DFT results

fluorite-type CoSi₂ (space group Fm3̄m, No. 225); PBE; density of states within about 0.2 eV of the Fermi energy: 0.339 states/eV per atom; mean Fermi velocity ⟨vF⟩: 7.556 10⁵ m/s
cubic diamond (C), under 2 GPa pressure; PBEsol; low-frequency dielectric constant: 5.8 [experimental value: C (diamond, Fd-3m): static permittivity = 5.5 (undoped)]
Ru2NiGe2Si (space group P3m1), at 9 GPa; optB88-vdW; density of states within about 0.2 eV of the Fermi energy: 0.944 states/eV per atom
NaAlTe2 (space group I4/mcm), -0.5% biaxial strain in the (001) plane; HSE06@PBE; calculated Eg (direct): 1.922 eV
La2S2Te (space group I4/mmm), at 2 GPa; PBEsol; calculated Eg (direct): 0.991 eV
W5GeSi9 (space group Imm2), -3.6% uniaxial strain along [010], other dimensions held; PBEsol; density of states within about 0.4 eV of the Fermi energy: 0.153 states/eV per atom; uniaxial stress (tension positive): -16.79 GPa
orthorhombic intermetallic Fe₂CoPt₂Cu₃ (space group Pmm2, No. 25); EAM (force field); V/N: 12.0 Å³/atom
trigonal ordered In₀.₇₅Ga₀.₂₅P (space group P3m1, No. 156), -1% uniaxial strain parallel to [11̄00]; SevenNet-0 (machine-learned potential); V/N: 24.9 Å³/atom
tetragonal V₂Se₈I (space group I422, No. 97), +0.75% uniaxial strain parallel to [110]; PET-MAD-S 1.6 (machine-learned potential); V/N: 27.0 Å³/atom
inverse perovskite PbBa₃O (space group Pm3̄m, No. 221), -1.6% (001) biaxial strain; r2SCAN+D3(BJ); V/N: 31.8 Å³/atom [experimental value: unstrained PbBa3O (Pm-3m): volume = 32.54 Å³/atom (diffraction)]
monoclinic C₅Si₁₁ (space group Pm, No. 6); PBE; formation enthalpy: 0.50 eV atom⁻¹
orthorhombic intermetallic FeCoPdNi (space group Pmmm, No. 47), -1% uniaxial strain parallel to [100]; EAM (force field); V/N: 12.3 Å³/atom
rhombohedral ordered In₀.₂Al₀.₈P (space group R3m, No. 160), -2% uniaxial strain parallel to [0001]; SCAN; V/N: 21.1 Å³/atom
monoclinic SnSi₂O₆ (space group C2, No. 5); PBEsol (remark: doubtful); reciprocal of the direction-averaged inverse hole effective mass: 3.106 m0
rhombohedral lanthanum zinc zirconium oxide (La₂ZnZrO₆) (space group R3̄, No. 148); r²SCAN; reciprocal of the direction-averaged inverse hole effective mass: 0.982 m0
bixbyite Sc₂O₃, +3.38% shear, axes [001] and [110]; PET-OMAD-S (machine-learned potential); strain energy: 3.573 meV per atom; stress in shear: 2.884 GPa